According to DFT-r2SCAN, Zn<sub>2</sub>SnSe<sub>4</sub> [No. 121] has a computed energy band gap of 1.49 eV.
According to DFT-HSE06, Mg2VN3 [Cmc21] has a computed energy band gap of 3.04 eV.
At the DFT-HSE06 level, Sc<sub>3</sub>MoO<sub>6</sub> [No. 206] shows a computed energy band gap of 3.08 eV.
At the DFT-HSE06 level, Ba<sub>3</sub>Zn<sub>2</sub>P<sub>4</sub> [No. 12] shows a computed energy band gap of 0.23 eV.
According to G0W0 with spin-orbit coupling, lithium aluminum diselenide [#122] has a computed energy band gap of 4.81 eV. Experiment gives LiAlSe2 (Pna21) a band gap of 3.6 eV (powder, optical band gap).
According to DD-RSH-CAM with spin-orbit coupling, wolframite-type MgWO<sub>4</sub> has a computed energy band gap of 6.16 eV. In experiments on it, the optical gap is 4.17 eV (at an unstated temperature, by ultraviolet–visible spectroscopy, on a sample made by solid-state reaction).
According to DFT-HSE06, Gd2H4S [R-3m] has a computed energy band gap of 2.04 eV.
At the DD-RSH-CAM with spin-orbit coupling level, CdSiSb2 [I-42d] shows a computed energy band gap of 0.80 eV.